| Compound | Space group | System | lab value | Functional | Remark | Result |
|---|---|---|---|---|---|---|
| CdZnS2 | P3m1 | -1% uniaxial strain along [0001] | - | Stillinger-Weber (force field) | - | cell volume per atom 22.0 Å^3/atom |
| Sn2Ge2SSe3 | - | sheet, under an in-plane biaxial strain of -0.5% | - | rev-vdW-DF2 | - | mean nearest-neighbour distance 2.591 Å; thickness d from the bottommost to the topmost atom 8.365 Å; minimum first-shell distance around Ge 2.418 Å; d_max from Ge to its first coordination shell 2.650 Å |
| ScInN2 | Cm | +3.6% shear strain between [001] and [010] | - | PET-OMAD-S (machine-learned potential) | - | total energy per atom referenced to zero strain 2.117 meV/atom; shear stress component 1.282 GPa |
| Mg2GeSiO6 | R3 | -0.5% biaxial strain in the (0001) plane | - | GGA-PBEsol | - | average electron effective mass 0.40 m0 |
| In4Ga2NAs5 | C2 | - | - | PBE+D3(BJ) | - | cell volume per atom 24.2 Å^3/atom |
| PbGeO4 | Pmn21, #31 | - | - | WC | doubtful: it includes the strain energy of another functional's geometry | formation enthalpy -1.23 eV/atom |
| body-centered tetragonal ZnO | - | - | ZnO (P63mc): highest zone-centre phonon 551.7 cm⁻¹ (single crystal, 10 K, inelastic neutron scattering) | PET-MAD-S 1.6 (machine-learned potential) | without LO-TO splitting | highest optical phonon frequency at Γ 587 cm⁻¹ |
| L1₁-ordered CuPt | - | -1% (0001) biaxial strain | - | GGA-PBEsol | - | calculated bandgap 0.00 eV |
| PbCNi3 | Pm-3m, #221 | - | - | PBE+SOC | - | D(E) averaged from about 0.2 eV below to about 0.2 eV above E_F 0.778 states/eV per atom |
| ordered Si0.5Sn0.5 | P3m1, #156 | - | - | WC | - | D(E) averaged from about 0.2 eV below to about 0.2 eV above E_F 0.178 states/eV per atom |
| AsSbSeTe2 | Imm2 | - | - | GGA-PBEsol | - | D(E) averaged from about 0.2 eV below to about 0.2 eV above E_F 0.576 states/eV per atom |
| GaPtZn2 | F-43m, #216 | - | - | SevenNet-0 (machine-learned potential) | - | cell volume per atom 15.3 Å^3/atom |
| AlInScN3 | Imm2, #44 | - | - | PET-OMat-S+D3(BJ) (machine-learned potential) | - | cell volume per atom 10.8 Å^3/atom |
| zinc-blende BeS | - | uniaxially strained by +1.5% along [001] | - | MACE-MPA-0 (machine-learned potential) | - | cell volume per atom 14.4 Å^3/atom |
| ordered SnS0.2Te0.8 | I4/mmm, #139 | - | - | PET-OMat-S (machine-learned potential) | - | elastic stiffness coefficient c44 12.27 GPa; Poisson's ratio (Voigt–Reuss–Hill average) 0.253; polycrystalline longitudinal sound velocity 3.286 km/s; shear sound speed (polycrystalline) 1.889 km/s; Debye temperature from elastic constants 198.0 K |
| Mo2W2SSe7 | P3m1, #156 | - | - | PBE+D3(BJ) | - | lattice parameter a 3.262 Å; lattice parameter c 25.36 Å; mass density 8.130 g/cm^3; mean nearest-neighbour distance 2.511 Å; minimum first-shell distance around W 2.423 Å; d_max from W to its first coordination shell 2.540 Å |
| HfSiGe2 | Pm | - | - | GGA-PBE | - | cell volume per atom 21.5 Å^3/atom |
| Ti2SiN4 | Cc | - | - | PET-OMat-S (machine-learned potential) | doubtful: it relaxed to a cell whose proportions differ from the given one's by over 8% | G_Hill 36.96 GPa; Young's modulus (Voigt–Reuss–Hill average) 100.6 GPa; Poisson's ratio (Voigt–Reuss–Hill average) 0.361; polycrystalline longitudinal sound velocity 6.848 km/s; shear sound speed (polycrystalline) 3.191 km/s; Debye temperature from elastic constants 470.5 K |
| ZrGeO4 | I41/a, #88 | +1.2% (110) biaxial strain | - | GGA-PBE | - | calculated bandgap 3.73 eV |
| Li2Fe2PAs | P4mm | -2.25% uniaxial strain along [001] | - | TPSS | - | D(E) averaged from about 0.2 eV below to about 0.2 eV above E_F 0.550 states/eV per atom |
| Zn3S2Te | I-4m2, #119 | - | - | PET-OMAD-S (machine-learned potential) | - | elastic stiffness coefficient c44 36.61 GPa; Poisson's ratio (Voigt–Reuss–Hill average) 0.308; polycrystalline longitudinal sound velocity 4.581 km/s; shear sound speed (polycrystalline) 2.413 km/s; Debye temperature from elastic constants 286.9 K |
| WTa2C3 | Immm, #71 | - | - | RPBE | doubtful: it includes the strain energy of another functional's geometry | formation enthalpy -0.33 eV/atom |
| SiC | I-4m2 | +2% biaxial strain in the (001) plane | - | GGA-PBEsol | doubtful | total energy per atom referenced to zero strain 6.063 meV/atom |
| TiWCSi | R3m | - | - | PET-OMat-S (machine-learned potential) | without LO-TO splitting | highest optical phonon frequency at Γ 673 cm⁻¹ |
| Ag4CuNiSn2 | Pm | - | - | PET-OMat-S (machine-learned potential) | - | lowest zone-center optical phonon frequency (negative if imaginary) 51.41 cm⁻¹ |
| Al2GaN3 | Cm, #8 | Cm chemical order, 50% hetero-pairs | Al2GaN3 (alloy, P63mc): band gap 4.87 eV (film, optical transmittance and reflectance) | HSE03 | - | calculated bandgap 4.28 eV |
| double perovskite WMgSr2O6 | I4/m, #87 | - | - | GGA-PBEsol | - | cell volume per atom 12.3 Å^3/atom |
| Ti2BiNaO6 | P4mm, #99 | - | - | PW91 | doubtful: it relaxed to a cell whose proportions differ from the given one's by over 8% | bulk elastic modulus 65 GPa |
| BaNiO3-type ZrBaSe3 | - | under an applied pressure of 2 GPa | - | GGA-PBE | - | lowest zone-center optical phonon frequency (negative if imaginary) -38.92 cm⁻¹ |
| BaSrHf2O6 | Imm2 | - | - | SevenNet-l3i5 (machine-learned potential) | - | formation enthalpy -3.38 eV/atom |
| ZnPd2Lu4Mg | R-3m, #166 | - | - | GGA-PBE | - | lattice parameter a 4.957 Å; lattice parameter c 24.35 Å; mass density 9.637 g/cm^3; mean nearest-neighbour distance 2.976 Å; minimum first-shell distance around Mg 3.075 Å; d_max from Mg to its first coordination shell 3.426 Å |
| Sn2Li7 | Cmmm, #65 | - | - | rev-vdW-DF2 | - | D(E) averaged from about 0.4 eV below to about 0.4 eV above E_F 0.179 states/eV per atom |